Calculated properties

Within r²SCAN+D4, Cd2MgSeTe2 (space group Cm) (+3% uniaxial deformation along [010], cell otherwise fixed) is found to have a computed band gap Eg of 1.5 eV.
GaIn2P3 (space group Cm) (-0.5% (001) biaxial strain) was studied in GLLB-SC, where its directionally averaged hole effective mass (harmonic mean) equals 0.223 m_e.
AgI3Na2 (space group P-3m1) (+1.6% (0001) biaxial strain) was studied in HSE06@PBE, where its computed direct band gap equals 3.595 eV.
Within DFT (PBEsol), Ga3PSb2 (space group P3m1) (+1% [11-20] uniaxial strain) is found to have an average lateral strain of -0.249 %.
Within DFT (PBE), In (space group Im-3m) is found to have an electronic DOS in a window of about ±0.2 eV centered on the Fermi energy of 0.481 states/eV per atom, an average Fermi velocity of 14.35 10⁵ m/s, an elastic stiffness coefficient c11 of 34.60 GPa, an elastic stiffness coefficient c12 of 35.70 GPa and an elastic stiffness coefficient c44 of 9.27 GPa.
Within MACE-MPA-0 (machine-learned potential), Al2CrN3 (space group Pmmn) (remark: not the ground state; without LO-TO splitting) is found to have a top zone-centre optical mode of 655 cm^-1.
Al2Se2Te (space group R-3m) was studied in PBE+D3, where its electronic DOS in a window of about ±0.2 eV centered on the Fermi energy equals 0.185 states/eV per atom, its Hill-averaged shear modulus GH equals 22.42 GPa, its Young's modulus (Voigt–Reuss–Hill average) equals 56.30 GPa, its elastic stiffness coefficient c11 equals 116.1 GPa, its elastic stiffness coefficient c12 equals 35.76 GPa and its elastic stiffness coefficient c13 equals 13.87 GPa.
In experiments on unstrained LuH2 (fluorite, Fm-3m), the density is 9.22 g/cm³. fluorite-type LuH2 (space group Fm-3m) (-2% biaxial strain in the (001) plane) was studied in DFT (r2SCAN), where its mass density equals 9.596 g/cc, its avg. NN distance rNN equals 2.151 Å, its shortest H–neighbor distance in the first coordination shell equals 2.151 Å, its maximum first-shell H–neighbour separation r_max equals 2.151 Å and its strain perpendicular to the (001) plane equals 1.819 %.
A 2D sheet of sodium tetrachlorobismuthate (NaBiCl4) (strained +2% along both in-plane axes) was studied in HSE06@PBE, where its conduction band minimum below the vacuum level equals 4.5 eV.
Br8FNTl12 (space group P4/m) ([001], [100] shear strain component = +1.5%) was studied in HSE06@PBE, where its computed direct band gap equals 1.679 eV.
PdPt3Si4 (space group Pm) was studied in PET-OMat-S (machine-learned potential) (remark: without LO-TO splitting), where its top zone-centre optical mode equals 401 cm^-1.
Within PET-OMat-S (machine-learned potential), AsBa2InO6 (space group P4/mmm) is found to have a bulk modulus K of 111 GPa.
O4TiV (space group Pc) (+2.25% (001) biaxial strain) was studied in DFT (PBE), where its total magnetic moment per atom equals 0.2 μ_B/atom.
In experiments on Mg0.5Zn0.5O (alloy, P63mc), the band gap is 4.5 eV (film). ordered Mg0.5Zn0.5O (space group Cmmm) ((001) biaxial strain, ε∥ = +1.6%, ε⊥ = 0) was studied in HSE06@PBE, where its computed band gap Eg equals 3.6 eV.
Ni3O4 (space group Fd-3m) (pressure: 8 GPa) was studied in MACE-MPA-0 (machine-learned potential), where its mean atomic volume equals 10 Å³ per atom.
Co2Ni3Pd (space group P3m1) was studied in DFT (PBEsol), where its total magnetic moment per atom equals 0.9 μ_B/atom.
A 2D sheet of ordered Ge0.5Sn0.5I2 (strained -0.75% along both in-plane axes) was studied in PBEsol+D3, where its valence band maximum below the vacuum level equals 5.7 eV.
Al4CuRh (space group I422) (+3.6% [001] uniaxial strain) was studied in DFT (PBE), where its computed band gap Eg equals 0.0 eV.
Au4BaP2 (space group R-3m) was studied in DFT (PBE), where its lattice constant a equals 4.510 Å, its c equals 25.62 Å, its mass density equals 10.90 g/cc and its avg. NN distance rNN equals 2.674 Å.
Within PET-MAD-S 1.6 (machine-learned potential), SrCaHf2O6 (space group I-42m) (-2.4% biaxial strain in the (001) plane) is found to have a strain energy Es of 15.78 meV atom⁻¹ and a mean in-plane stress σ∥ (positive = tensile) of -8.227 GPa.
Within DFT (LDA), MnTe2Zn (space group R3m) (remark: not the ground state; doubtful) is found to have a total density of states (TDOS) at EF of 0.444 states/eV per atom.
Within DFT (PBE), Cu3FeSi4 (space group R3) (pressure: 2.5 GPa) is found to have a lattice constant a of 6.712 Å, a c of 7.546 Å, a mass density of 6.073 g/cc, an avg. NN distance rNN of 2.408 Å, a shortest Fe–neighbor distance in the first coordination shell of 2.371 Å and a maximum first-shell Fe–neighbour separation r_max of 2.837 Å.
GaAlN2 (space group P3m1) (+1.5% shear strain between [0001] and [1-100]) was studied in HSE06@PBE, where its computed band gap Eg equals 3.9 eV.
A 2D sheet of ordered In0.5Ga0.5S was studied in DFT (PBEsol), where its lattice constant a equals 3.701 Å, its avg. NN distance rNN equals 2.433 Å, its out-of-plane distance between the outermost atoms equals 4.925 Å, its shortest Ga–neighbor distance in the first coordination shell equals 2.382 Å and its maximum first-shell Ga–neighbour separation r_max equals 2.606 Å.
Within DFT (r2SCAN), NaNi2O8P2 (space group P2_1/c) is found to have a total magnetic moment per atom of 0.2 μ_B/atom.
ordered Cd0.5Zn0.5S (space group R3m) was studied in DFT (PBE), where its mass density equals 4.356 g/cc, its avg. NN distance rNN equals 2.409 Å, its lattice constant a equals 4.010 Å, its c equals 19.86 Å and its mean distance between the sulfur site and the 4 closest atoms equals 2.468 Å.
Cd3Cu3P4 (space group P-42m) (at 8 GPa) was studied in DFT (PBE), where its (V − V0)/V0 equals -8.676 %.
KP2Sb (space group Fd-3m) was studied in DFT (PBE), where its mean atomic volume equals 47 Å³ per atom.
TiRuIrAl (space group P4mm) (+3% uniaxial strain along [001]) was studied in PET-MAD-S 1.6 (machine-learned potential), where its lowest ω_opt(Γ) (< 0 if imaginary) equals 122.6 cm^-1.
Within DFT (LDA), ordered MoS0.75Se1.25 (space group P3m1) (ordered, space group P3m1, 30% unlike pairs) (remark: doubtful: it includes the strain energy of another functional's geometry) is found to have an E_f of -0.9 eV per atom.
Nb3O8W (space group P2/m) was studied in DFT (r2SCAN) (remark: doubtful: it includes the strain energy of another functional's geometry), where its E_f equals -2.6 eV per atom.
Experiment gives CuInS2 (I-42d) a volume of 21.04 Å³/atom (diffraction). Within DFT (PBEsol), roquesite (copper indium disulfide) is found to have a mean atomic volume of 21 Å³ per atom.